Formula; Symmetry; Case; Method; Remark; Result; observed
PtAg; Pmmn; -; DFT-LDA; doubtful: it includes the strain energy of another functional's geometry; formation energy 0.00 eV/atom; -
Zr2FeIr2CoAl2; P-4m2; [001] axis strained uniaxially by +1%; HSE06 hybrid DFT; -; "density of states within about 0.2 eV of the Fermi level 0.109 states/eV per atom; spin polarisation near the Fermi level 99.99 %; largest spin moment on one atom 1.613 μB"; -
FePbGe; P4/mbm; -; GGA-PBEsol; -; magnetic moment 0.54 μB/atom; -
Mo4Rh8Co3Ni; Cm; -1% biaxial strain in the (010) plane; GGA-PBEsol; -; "lattice constant a 10.54 Å; lattice constant b 8.518 Å; lattice constant c 5.305 Å; density 11.63 g/cm³; mean distance to the nearest neighbour 2.592 Å; shortest distance from Mo to its first shell of neighbours 2.575 Å"; -
C4H12Br6O4Ta2; P-1; at 1 GPa; rVV10; -; volume 13.8 Å³/atom; C4H12Br6O4Ta2 (P-1) at ambient pressure: volume 14.38 Å³/atom (100 K, diffraction)
PdAu2Al4; R-3m; -; optB88-vdW; -; density of states within about 0.2 eV of the Fermi level 0.348 states/eV per atom; -
CoCuAl2; I4/mmm; -2% uniaxial strain along [110]; GGA-PBEsol; -; volume 12.0 Å³/atom; -
In3AlP2Sb2; Amm2; +2% uniaxial strain along [100]; r2SCAN meta-GGA; -; "longest distance from P to its first shell of neighbours 2.623 Å; mean transverse strain -0.532 %"; -
Tl4Se5Te; I4/m; at 2 gigapascals; r2SCAN meta-GGA; -; volume 26.8 Å³/atom; -
Cr3Sn; Pm-3n; -; PBEsol+SOC; -; density of states within about 0.2 eV of the Fermi level 0.982 states/eV per atom; -
SnPt2Se6; C2/m; +1% uniaxial strain along [010]; rev-vdW-DF2; -; "energy relative to the unstrained cell 0.797 meV/atom; uniaxial stress, positive in tension 1.109 GPa"; -
WAs; Pnma; -; r2SCAN+rVV10; -; density of states within about 0.2 eV of the Fermi level 0.395 states/eV per atom; -
Cs2Pt4SeS5; Cm; -; PET-OMat-S (machine-learned potential); -; formation energy -0.70 eV/atom; -
CaCu2O2; I41/amd; -; vdW-DF-C09; -; volume 12.8 Å³/atom; -
BaMn2Pb2; I4/mmm; -; vdW-DF-cx; -; magnetic moment 0.00 μB/atom; -
Pb3ZrTi2O9; P4/mmm; at 3 gigapascals; HSE06 hybrid DFT; -; calculated smallest direct gap 2.751 eV; -